Simulation summary

r2SCAN+rVV10 run on Pr₃Ga₃Ge₂O₁₀S₃ [P6̄2c] finished: average volume per atom = 15.4 Å^3/atom
DFT-PBE run on SnP2S6 [R3] finished: average volume per atom = 27.3 Å^3/atom
vdW-DF-cx run on L12-ordered Fe₃Pt finished: average volume per atom = 12.6 Å^3/atom; vs observed: volume 14.49 Å³/atom (diffraction)
AM05 run on CsCeCdSe3 [Cmcm] finished: average volume per atom = 33.3 Å^3/atom; vs observed: volume 32.91 Å³/atom (153 K, diffraction)
vdW-DF3-opt2 run on melilite-type Sr₂CdGe₂OS₆ finished: average volume per atom = 23.9 Å^3/atom
B3LYP run on Gd₅Si₃ [P6₃/mcm] finished: average volume per atom = 26.4 Å^3/atom; vs observed: volume 25.19 Å³/atom (diffraction)
r2SCAN-L run on Ni₂B [I4/mcm] finished: average volume per atom = 8.7 Å^3/atom; vs observed: volume 8.82 Å³/atom (diffraction)
DFT-PBEsol run on K2Au2SnS4 [P-1] finished: average volume per atom = 26.7 Å^3/atom; vs observed: volume 26.85 Å³/atom (diffraction)